Computed values

PET-OMAD-S (machine-learned potential) run on CdZn4S5 (R3m), -2.4% biaxial strain in the (0001) plane finished: energy relative to the unstrained cell = 10.27 meV/atom, mean in-plane stress, positive in tension = -3.467 GPa
PET-OMAD-S (machine-learned potential) run on YSc4N5 (R-3m, rhombohedral) finished: formation energy = -2.0 eV per atom
PBE+D2 run on ε-MoO3, -0.5% uniaxial strain along [010] finished: calculated band gap = 1.8 eV [experimental value: unstrained MoO3 (Pnma): optical gap = 3.1 eV (commercial sample, approximate, optical absorption edge)]
PBE run on ilmenite-type LiNbO3 finished: calculated band gap = 4.0 eV [experimental value: LiNbO3 (trigonal, R3c): band gap = 4.2 eV (single crystal)]
SevenNet-l3i5 (machine-learned potential) run on HfTi2NbSi8 (Amm2, orthorhombic), +4.5% biaxial strain in the (001) plane, other dimensions held finished: energy relative to the unstrained cell = 65.22 meV/atom, mean in-plane stress, positive in tension = 13.71 GPa
RPBE run on RuCoNiSi6 (I4mm) finished: density of states within about 0.2 eV of the Fermi level = 0.398 states/eV per atom
GLLB-SC run on CaCdF4 (R-3m), +2.25% biaxial strain in the (10-10) plane finished: calculated band gap = 7.6 eV
PBE run on InAl2N3 (P3m1, trigonal), +1% uniaxial strain along [11-20] finished: energy relative to the unstrained cell = 0.843 meV/atom, uniaxial stress, positive in tension = 2.206 GPa
WC run on zinc-blende CdS (F-43m, cubic) (remark: doubtful: it includes the strain energy of another functional's geometry) finished: energy relative to the wurtzite structure = 1.88 meV/atom
PBE run on PtNi5Al2 (R-3m, rhombohedral), at 4 GPa finished: density of states within about 0.2 eV of the Fermi level = 0.750 states/eV per atom
PBE+D3(BJ) run on VSSe (P3m1), +2% biaxial strain in the (0001) plane, other dimensions held finished: density of states within about 0.4 eV of the Fermi level = 0.470 states/eV per atom, spin polarisation near the Fermi level = -18.73 %, largest spin moment on one atom = 0.858 μB, energy relative to the unstrained cell = 8.253 meV/atom, mean in-plane stress, positive in tension = 3.775 GPa
r²SCAN+D3(BJ)-ATM run on GaSe, 2D form, +3% uniaxial strain in its plane, at right angles to a shortest lattice vector, other dimensions held finished: ionization potential = 6.0 eV
PBE+D3(BJ) run on GaAlSeS (P3m1, trigonal), +2.4% biaxial strain in the (0001) plane finished: energy relative to the unstrained cell = 9.297 meV/atom, mean in-plane stress, positive in tension = 2.680 GPa
MACE-MPA-0 (machine-learned potential) run on Zr3Si3N8 (P-6, hexagonal) finished: volume = 14 Å³ per atom
PBEsol run on CuPt-ordered InGaP2 (R3m) finished: lowest optical phonon at the zone centre (negative if imaginary) = 62.25 cm⁻¹
PBE+D3(BJ) run on mitrofanovite Pt3Te4 finished: lattice constant a = 4.005 Å, lattice constant c = 34.84 Å, density = 11.28 g/cm³, mean distance to the nearest neighbour = 2.649 Å, shortest distance from Te to its first shell of neighbours = 2.616 Å, longest distance from Te to its first shell of neighbours = 2.693 Å [experimental value: a = 3.987, c = 35.361 Å (powder X-ray diffraction)]
LDA run on WC-type HfS (P-6m2) (remark: doubtful) finished: density of states within about 0.2 eV of the Fermi level = 0.071 states/eV per atom
HSE06 run on Ba2ScTaO6 (P4/mmm, tetragonal) finished: calculated band gap = 2.4 eV [experimental value: Ba2ScTaO6 (Fm-3m): band gap = 4.66 eV (powder, diffuse reflectance)]
PET-MAD-S 1.6 (machine-learned potential) run on Mg3Hg3Se2Te4 (P3m1, trigonal), on the lattice of Cd3Hg3Se2Te4 finished: bulk modulus = 36 GPa
optB88-vdW run on ordered CdSe0.5Te0.5 (P-4m2, tetragonal), +1% biaxial strain in the (001) plane finished: calculated band gap = 0.3 eV
PBE run on VMoSi4 (P2) finished: largest spin moment on one atom = 0.000 μB
TPSS run on TiNiSi2 (P4/mmm, tetragonal) finished: calculated band gap = 0.0 eV
LDA run on ordered VS1.5Se0.5 (P-3m1, trigonal) finished: density of states within about 0.4 eV of the Fermi level = 0.656 states/eV per atom, spin polarisation near the Fermi level = -8.33 %, largest spin moment on one atom = 0.611 μB
TPSS run on MgCdZn2O4 (P-42m, tetragonal) (remark: doubtful: it includes the strain energy of another functional's geometry) finished: formation energy = -1.6 eV per atom